Computed values

* hexagonal-diamond germanium (space group P6₃/mmc): PET-OMAD-S (machine-learned potential) (remark: without LO-TO splitting) top optical phonon 285 cm⁻¹ [experiment: highest zone-centre phonon 299 cm⁻¹ (4-layer polytype, powder, Raman)]
* InAgTi₂ (space group P4mm), +2% uniaxial strain parallel to [100]: LDA (remark: without LO-TO splitting) top optical phonon 274 cm⁻¹
* 2H-SiC (space group P63mc): r²SCAN (remark: without LO-TO splitting) top optical phonon 846 cm⁻¹ [experiment: SiC (3C (zinc blende), F-43m): highest zone-centre phonon 797.5 cm⁻¹ (292 K, FTIR reflectance)]
* Zn2SSe (space group P3m1): PBE (remark: without LO-TO splitting) top optical phonon 285 cm⁻¹
* WTa (space group Cmmm): PET-MAD-S 1.6 (machine-learned potential) (remark: without LO-TO splitting) top optical phonon 165 cm⁻¹
* silicon(IV) oxide (SiO₂) (space group Pna2₁): non-SCC DFTB (tight binding) (remark: without LO-TO splitting) top optical phonon 1176 cm⁻¹ [experiment: SiO2 (P42/mnm): highest zone-centre phonon 966.2 cm⁻¹ (Raman)]
* SnZnPAs (space group I2₁2₁2₁): SevenNet-l3i5 (machine-learned potential) (remark: without LO-TO splitting) top optical phonon 297 cm⁻¹
* wurtzite AlN (space group P63mc): PBE+D2 (remark: without LO-TO splitting) top optical phonon 722 cm⁻¹ [experiment: AlN (F-43m): highest zone-centre phonon 646 cm⁻¹ (film, infrared spectroscopic ellipsometry)]